First-principles data

Calculations on the (110) surface of tetragonal PdAl4Si (palladium aluminum silicide) (I41/amd, no. 141) (d_slab = 8.4 Å) with DFT-LDA yield a work function of 4.4 eV.
Calculations on TaRu (Cmmm) with r2SCAN meta-GGA yield a volume of 16 Å³ per atom. In experiments on TaRu (P4/mmm), the volume is 15.96 Å³/atom (diffraction).
With r2SCAN meta-GGA, we obtain for tetragonal intermetallic VPd2Ag (P4/mmm, no. 123) a lattice constant a of 2.770 Å and a lattice constant c of 7.810 Å.
Calculations on the (10-10) surface of hexagonal Laves phase HfFe2 (d_slab = 12.6 Å) with r2SCAN+rVV10 yield a net magnetic moment of 1.3 μB per atom.
Calculations on Hg substituting for Cu in CaLaCuTe3 (Cmcm) (1 in 6) with r2SCAN meta-GGA (remark: doubtful) yield a substitution energy of 1.2 eV.
With DFT (PBEsol), we obtain for HfTiMo2N2 (Imma) a volume of 12 Å³ per atom.
Calculations on monoclinic PbCdSn2Te4 (lead cadmium tin telluride) (C2/m, no. 12) with HSE06 hybrid DFT (remark: doubtful: the gap is so narrow that the bands may be inverted) yield a mean electron effective mass of 0.15 electron masses.
Calculations on a neutral Ga vacancy (site 2 of 3) in InGa6P7 (P1) (28-atom cell) with PBEsol+D3 (remark: doubtful) yield a net spin moment of the cell of 0.372 μB and a largest spin moment on one atom of 0.140 μB.
Calculations on the (11-20) surface of hexagonal Sc4C2SSe (P-6m2, no. 187) (d_slab = 3.4 Å) with MACE-MPA-0 (machine-learned potential) yield a surface energy of 1.2 J/m².
Calculations on a two-dimensional crystal of monoclinic TaMoSe4 (tantalum molybdenum selenide) (Pm, no. 6) (thickness of 3 layers) with r2SCAN+D3(BJ) yield a mean distance to the nearest neighbour of 2.548 Å, a height between the outermost atoms of 16.10 Å and a mean spacing of the layers of 6.378 Å.
Calculations on the neutral point defect V_{Be} (site 2 of 2) in monoclinic Be2ZnTe3 (beryllium zinc telluride) (Cc, no. 9) (36-atom supercell, elemental reference states) with MACE-MPA-0 (machine-learned potential) yield a formation energy of 1.8 eV.
With SOGGA, we obtain for a neutral C interstitial in La2AuGa7 (P-4m2) (30-atom cell, from the pure elements) (remark: doubtful: it includes the strain energy of another functional's geometry) a formation energy of 2.4 eV.
Calculations on the point defect Sb_{Te} (next to 3 Ge and 2 La) in monoclinic LaAgGeTe3 (P21/m, no. 11) (substituted fraction x = 1/12) with r2SCAN meta-GGA yield a net spin moment of the cell of 0.991 μB and a largest spin moment on one atom of 0.227 μB.
With DFT (PBEsol), we obtain for tetragonal PbCdZn2Se4 (lead cadmium zinc selenide) (I-4, no. 82) an elastic Debye temperature of 130.6 K.
Calculations on the (010) surface of monoclinic intermetallic AuCuNi3Sn2 (Cm, no. 8) (d_slab = 9.8 Å) with PET-OMat-S (machine-learned potential) yield a surface energy of 1.1 J/m².
Calculations on the (11-20) surface of rhombohedral Hg2Zn3Se3Te2 (R3m, no. 160) (d_slab = 8.5 Å) with AM05 yield a calculated band gap of 1.4 eV.
With rigid-ion Morse (force field), we obtain for trigonal Cu2FeAlO4 (copper iron aluminum oxide) (P-3m1, no. 164) a volume of 10 Å³ per atom.
With r2SCAN+rVV10, we obtain for monoclinic intermetallic Co3RhPt2Al8 (Cm, no. 8) a calculated band gap of 0.0 eV.
Calculations on the (11-20) surface of Cs2SiH6 (P-3m1) (8.6 Å film) with HSE06 hybrid DFT yield a calculated smallest direct gap of 2.626 eV.
Calculations on Ba2SrMg3O6 (C2) with HSEsol yield a volume of 16 Å³ per atom.
Calculations on the (10-10) surface of hexagonal intermetallic PtAg5 (P-62m, no. 189) (d_slab = 17.0 Å) with DFT-LDA yield a calculated band gap of 0.0 eV.
With DFT (PBEsol), we obtain for the (0001) surface of hexagonal HfGe2 (hafnium germanide) (P6222, no. 180) (d_slab = 21.0 Å) a work function of 3.8 eV.
With HSE12, we obtain for the (100) surface of tetragonal YMn2Si2 (yttrium manganese silicide) (I4/mmm, no. 139) (d_slab = 3.8 Å) a net magnetic moment of 1.6 μB per atom.
With r2SCAN meta-GGA, we obtain for the (0001) surface of hexagonal Ta3Te4 (tantalum telluride) (P63/m, no. 176) (d_slab = 3.6 Å) a surface energy of 0.4 J/m².